Calculated properties

Task: estimate the SevenNet-l3i5 (machine-learned potential) result for oxygen-site nitrogen (N(O)) in alpha-quartz germania (1 of 18 replaced).
Answer: substitution energy 4.6 eV

Q: What does PET-OMAD-S (machine-learned potential) give for C₃TaZr₂ in #71?
A: The cell volume per atom is 12 A^3/atom.

Task: estimate the DFT (PBE) result for a (11-20) surface slab of Al₄As₂PSb (~8 Å thick, indexed on the ordered crystal's axes, outermost Sb replaced by Bi).
Answer: mean NN distance 2.452 Å, z_max − z_min of the atomic positions 7.615 Å and separation between a replacement atom and the closest atom in the rest of the thin film 2.725 Å

Task: estimate the DFT (PBE) result for the (100) surface of orthorhombic ZnSiN2 in Pna21 (13.2 Å film).
Answer: IP 5.5 eV

Q: What does HSE06@PBE give for the (11-20) surface of InAlO3 in R3m (8.1 Å film)?
A: The calculated band gap is 3.1 eV.

Task: estimate the PET-OMAD-S (machine-learned potential) result for the (10-11) GST124 surface in #166 (film 3.7 angstroms in thickness).
Answer: specific surface energy 0.4 J m-2

Task: estimate the Stillinger-Weber (force field) result for Hg₄Te₅Zn in #44.
Answer: Hill shear modulus 15.36 GPa, VRH Young's modulus 41.29 GPa, VRH Poisson's ratio 0.344, longitudinal wave speed c_L in a polycrystal 2.902 km s⁻¹, transverse elastic wave velocity in the polycrystal 1.414 km s⁻¹ and Debye temperature Θ_D from the average sound velocity 148.1 K

Q: What does DFT (PBE) give for a neutral Ge-on-Te antisite in Ge2STe in Cm (under -2% of biaxial strain in the (100) plane ({0001} on the underlying hexagonal axes), 36-atom cell, from the pure elements) (remark: doubtful: it includes the strain energy of another functional's geometry)?
A: The defect formation enthalpy ΔH_f is 1.1 eV.

Task: estimate the PW91 result for a neutral Ni vacancy in MgLa2Ni2 in P4/mbm (30-atom cell, from the pure elements) (remark: doubtful: it includes the strain energy of another functional's geometry).
Answer: defect formation enthalpy ΔH_f 0.6 eV

Q: What does DFT (PBEsol) give for a neutral potassium-site vacancy (V(K)) in BBe₂F₂KO₃ in #155 (36 atoms/cell)?
A: The calculated widest band gap in the vicinity of the Fermi level is 6.515 eV and the calculated HOMO-LUMO energy gap ΔE_HL is 0.000 eV.
Experiment gives undoped BBe2F2KO3 (R32) an optical gap of 9.7 eV (7 K, lowest).

Q: What does vdW-DF2 give for the (10-10) gallium(III) nitride surface (film 5.5 angstroms in thickness)?
A: The IP is 6.0 eV.
In experiments on GaN (P63mc), the ionisation energy is 7.5 eV (p-type; sum of electron affinity and band gap).

Task: estimate the DFT (LDA) result for the (110) Ru₂TaTi surface in #123 (film 4.4 angstroms in thickness).
Answer: density of states N(E) averaged over approximately E_F ± 0.2 eV 0.762 states/eV per atom

Q: What does PET-OMAD-S (machine-learned potential) give for S₄Se₄Sn₃Ti in #12?
A: The Hill shear modulus is 22.51 GPa, the VRH Young's modulus is 55.92 GPa, the ω_max(Γ) of the simulation cell is 320.3 cm^-1, the VRH Poisson's ratio is 0.242, the longitudinal wave speed c_L in a polycrystal is 3.654 km s⁻¹ and the transverse elastic wave velocity in the polycrystal is 2.131 km s⁻¹.

Q: What does DFT (PBEsol) give for the (110) indium(III) oxide surface in #12 (film 12.7 angstroms in thickness)?
A: The IP is 6.0 eV.
Experimentally, In2O3 (Ia-3) has an ionisation energy of 8.15 eV.

Q: What does optB88-vdW give for a two-dimensional structure of GaInSe₂ in #160 (1 ML)?
A: The m_e* is 0.16 mₑ.

Q: What does DFT (PBEsol) give for the (010) Al₂LiNaO₄ surface in #12 (film 5.7 angstroms in thickness)?
A: The mean NN distance is 1.862 Å, the slab thickness d between the centres of the outermost atoms is 5.030 Å and the minimum atomic pair distance r_min is 1.752 Å.

Task: estimate the r2SCAN+D3(BJ) result for gray selenium (remark: doubtful).
Answer: cell parameter a 4.317 Å
In experiments on it, a = 4.35, c = 4.95 Å (hexagonal, X-ray diffraction).

Q: What does RPBE give for PbSi₂ in #156?
A: The cell volume per atom is 28 A^3/atom.

Task: estimate the DFT (LDA) result for CoRuSi₂ in #4 (remark: doubtful: it includes the strain energy of another functional's geometry).
Answer: heat of formation -0.6 eV/atom

Task: estimate the DFT (PBE) result for Pd substituting for Pt in Pt2Ru3 in I4/mmm (under -0.8% of biaxial strain in the (001) plane, 10% Pd).
Answer: density of states N(E) averaged over approximately E_F ± 0.4 eV 1.114 states/eV per atom

Task: estimate the HSE06@PBE result for the (11-20) GeSi₅ surface in #156 (5.9 Å film with H-terminated surfaces).
Answer: calculated band gap 2.2 eV

Task: estimate the MACE-MPA-0 (machine-learned potential) result for the (100) Ni₂Si₂Y surface in #139 (film 5.9 angstroms in thickness).
Answer: specific surface energy 1.7 J m-2

Q: What does DFT (r2SCAN) give for a neutral nitrogen-site vacancy (V(N)) (site 3 of 6) in Al₅InN₆ in #8 (relative to the pure elements, supercell of 36 atoms)?
A: The defect formation enthalpy ΔH_f is 6.4 eV.

Task: estimate the DFT (PBE) result for Sb substituting for Mo in a sheet of TaMoS4 (16.7% Sb).
Answer: work function 5.8 eV